Computed values

orthorhombic In2GaN3(100) surface (space group Cmc2_1, no. 36) (10.4 Å film) was studied in LDA, where its ionization energy equals 5.42 eV.
Within PBE, the (001) surface of TiO2 (space group Pnma) (9.1 Å film) is found to have a surface energy of 0.73 J/m2. In the lab, TiO2 (rutile, P42/mnm) shows a mean surface energy of 2.2 J/m² (surface enthalpy).
Within PBE, the (11-20) surface of In2Ga2AlP5 (space group R3m) (6.0 Å film) is found to have a surface energy of 0.70 J/m2.
Within PBE, orthorhombic PtSn4(001) surface (space group Ccce, no. 68) (6.4 Å film) is found to have a work function of 4.08 eV. When PtSn4 (orthorhombic PtSn4, Ccce) is measured, the work function is 4.7 eV (film, (010) face, photoemission secondary electron cut-off).
monoclinic LaYSc2O6(010) surface (space group Cm, no. 8) (5.1 Å film) was studied in PBEsol, where its electron affinity equals 0.83 eV.
tetragonal CoAg2Cu(110) surface (space group P4mm, no. 99) (5.8 Å film) was studied in PBE (remark: doubtful: it includes the strain energy of another functional's geometry), where its surface energy equals 1.22 J/m2.
A P atom occupying an O lattice site in t-zirconia (6.25% P) was studied in r2SCAN, where its computed widest gap near the Fermi level equals 1.543 eV and its computed gap between filled and empty levels equals 0.786 eV. When undoped ZrO2 (tetragonal, P42/nmc) is measured, the band gap is 5.8 eV.
rhombohedral ordered Hf0.5Ti0.5C (space group R-3m, no. 166) was studied in PBE (remark: doubtful: it includes the strain energy of another functional's geometry), where its formation energy equals -0.94 eV/atom.
Within PET-OMat-S (machine-learned potential), hexagonal NaGeN (space group P6_3mc, no. 186) is found to have a volume of 14.7 Å³/atom.
Within PBE0@PBE, the (110) surface of MgO (space group Fm-3m) (17.9 Å film) is found to have an ionization energy of 6.37 eV. Measurements on MgO (Fm-3m) find an ionisation energy of 9.1 eV (UPS).
Within r²SCAN+D3(BJ), a sheet of WSeTe (space group P63mc) (4 layers) is found to have a mean distance to the nearest neighbour of 2.602 Å, a height between the outermost atoms of 23.92 Å and a mean spacing of the layers of 6.816 Å.
Within r2SCAN, a Sn atom occupying a P lattice site in monoclinic TaPO5 (space group C2/c, no. 15) (1 in 4) is found to have a lattice constant a of 7.689 Å, a lattice constant b of 7.358 Å, a lattice constant c of 7.588 Å, a mean distance from the doped site to its 4 nearest neighbours of 1.922 Å and a change in volume per atom of 4.103 %.
A 2D sheet of monoclinic InS (indium monosulfide) (space group C2/m, no. 12) (2 layers) was studied in LDA, where its computed band gap equals 1.81 eV. In experiments on bulk InS (β, orthorhombic, Pnnm), the band gap is 2.07 eV (indirect).
tetragonal PtAl(110) surface (space group P4/mmm, no. 123) (6.8 Å film) was studied in EAM (force field), where its surface energy equals 1.51 J/m2.
A Pd atom occupying an In lattice site (next to 1 Ga and 3 Se) in trigonal In2Ga2SSe3 (space group P3m1, no. 156) (1 in 8) was studied in PBE (remark: doubtful: it includes the strain energy of another functional's geometry), where its substitution energy equals 1.72 eV.
Within PBE, a Se atom occupying a Br lattice site (8-fold site) in tetragonal LuScO2Br2 (space group P4mm, no. 99) (1 in 8) (remark: doubtful) is found to have a net spin moment of the cell of 1 μB and a largest spin moment on one atom of 0.851 μB.
Within PBE, the (11-20) surface of GaAlSb2 (space group R3m) (8.7 Å film) (remark: doubtful: it includes the strain energy of another functional's geometry) is found to have a surface energy of 0.52 J/m2.
Within r²SCAN+D3(BJ), triclinic H5P3O10 (space group P-1, no. 2) is found to have a formation energy of -1.78 eV/atom.
Within HSEsol, Sn2Si7Ge (space group Cm) is found to have a computed band gap of 0.77 eV.
Within SevenNet-0 (machine-learned potential), a Ge atom occupying a Ga lattice site (site 1 of 5) in trigonal Ga5AlAs6 (space group P3m1, no. 156) (1 in 15) is found to have a substitution energy of 0.72 eV.
Within PET-OMAD-S (machine-learned potential), trigonal Si3Ge2Sn(11-20) surface (space group P3m1, no. 156) (8.1 Å film, hydrogen-capped) is found to have a surface energy relative to the bulk and H2 molecules of 0.185 J/m².
Within r²SCAN+rVV10, the (010) surface of NbVO5 (space group Cm) (9.2 Å film) is found to have an ionization energy of 6.99 eV.
Within PBEsol, a Pt atom occupying a Cu lattice site in tetragonal CuBi2 (space group I4/mcm, no. 140) (1 in 8) is found to have a lattice constant a of 7.101 Å, a lattice constant c of 5.574 Å, a mean distance from the doped site to its 10 nearest neighbours of 2.962 Å and a change in volume per atom of 0.239 %.
A neutral Si vacancy in LaRu2Si2 (space group I4/mmm) (25-atom cell, from the pure elements) was studied in PBEsol, where its formation energy equals 4.78 eV.